Simulation summary

Ti6PtIn [Pm-3], at 1.5 GPa by rev-vdW-DF2 → mean atomic volume 16.5 Å^3/atom
C28H16S2 [P21/c, No. 14] by r²SCAN+D3(BJ) → a 12.30 angstrom, lattice parameter b 4.671 angstrom, c 16.90 angstrom, D_calc 1.523 g cm⁻³, mean nearest-neighbour (NN) spacing 1.192 angstrom, interaxial angle β in the conventional cell 110.8 deg [measured: a = 12.339, b = 4.748, c = 16.949 Å (single crystal, 113 K, single-crystal X-ray diffraction, on the paper's own axes)]
Zr6CuSn [Pm-3, No. 200] by PET-OMAD-S (machine-learned potential) → compression modulus 101 GPa
Na2TiN2 [P-3m1, No. 164], on the lattice of Cu2TiN2 by r2SCAN meta-GGA → mean nearest-neighbour (NN) spacing 2.091 angstrom, average Na-site bond length (3 nearest neighbors) 2.140 angstrom
CaSiF6 [R-3], +1% uniaxial strain along [0001] by DFT (PBEsol) → absorption edge at α = 10 μm⁻¹ 8.833 eV, reflectance at 589 nm 2.765 %, refractive index at 589 nm 1.399, k (589 nm) 0.000, refractive index at 193 nm 1.486, k (193 nm) 0.000
Co2Ga2Sn [P-3m1, No. 164] by HSE12 → lowest Γ-point phonon frequency excluding acoustic modes (imaginary reported as negative) 123.7 cm-1
ZrP12 [Fm-3m, No. 225] by DFT-LDA → formation energy 0.67 eV atom⁻¹
SnSiSSe3 [P21/m], on the lattice of SnGeSSe3 by HSE06+D3 → calculated VBM–CBM gap 1.41 eV
CoRh4Ni2Cu [P4mm], on the lattice of CoPt4Ni2Cu by PET-OMat-S (machine-learned potential) → arithmetic mean of the Voigt and Reuss shear moduli 70.85 GPa, modulus of elasticity (Hill average) 182.1 GPa, elastic stiffness coefficient c11 241.7 GPa, elastic stiffness coefficient c12 76.18 GPa, elastic stiffness coefficient c13 114.7 GPa, elastic stiffness coefficient c33 179.0 GPa
PbMn2F6 [P-31m, No. 162] by DSH → total magnetic moment per atom 1.11 μB/atom
ordered CaCd0.5Zn0.5Se2 [I-42m, No. 121] by r2SCAN meta-GGA → electron effective mass m* 0.21 m_e
magnesium metastannate [R32, No. 155] by PBEsol+D3(BJ) → mean atomic volume 11.4 Å^3/atom
Ti4PbC3 [P63/mmc, No. 194] by MS0 → calculated VBM–CBM gap 0.00 eV
rocksalt sodium chloride [Fm-3m, No. 225], +1.5% biaxial strain in the (110) plane by DFT (PBEsol) → D_calc 2.156 g cm⁻³, mean nearest-neighbour (NN) spacing 2.812 angstrom, shortest center-to-vertex distance in the Na coordination polyhedron 2.812 angstrom, maximum first-shell bond length around sodium 2.847 angstrom, strain along the (110) plane normal -1.040 % [measured: unstrained NaCl (rock salt, Fm-3m): density = 2.17 g/cm³]
hafnium triselenide [P21/m, No. 11], +2% uniaxial strain along [100] by rev-vdW-DF2 → mean atomic volume 23.7 Å^3/atom
Mg2AgAlTe4 [I-42m], -1.5% biaxial strain in the (100) plane by r²SCAN+rVV10 → mean atomic volume 31.5 Å^3/atom
ordered Mg0.25Hg0.75Se [Pc, No. 7] by DFT (PBEsol) → mean atomic volume 28.3 Å^3/atom
C32H16O6 [P21/c], at 2 GPa by M06-SX → calculated VBM–CBM gap 1.71 eV
willemite-II Si3N4 [I-43d], +0.5% biaxial strain in the (001) plane by MACE-MPA-0+D3(BJ) (machine-learned potential) → E(ε) − E(0) 0.549 meV per atom, half-trace of the in-plane stress tensor (compression negative) 1.858 GPa
Mo2TiSiC4 [P3m1, No. 156] by DFT (PBEsol) (remark: without LO-TO splitting) → highest optical phonon frequency at Γ 727 cm-1
Sn2HfS6, two-dimensional structure by DFT-LDA → EA 5.89 eV
Si4AsN3O2 [P1, No. 1], P1 order with 42% unlike pairs by HSE12 → calculated VBM–CBM gap 4.74 eV
Ge7C [Pm, No. 6] by mBEEF → electronic density of states near the Fermi level (within about 0.2 eV) 0.073 states/eV per atom
Sc2Rh4ZnAl [R-3m] by DFT (PBEsol) → lowest Γ-point phonon frequency excluding acoustic modes (imaginary reported as negative) 114.4 cm-1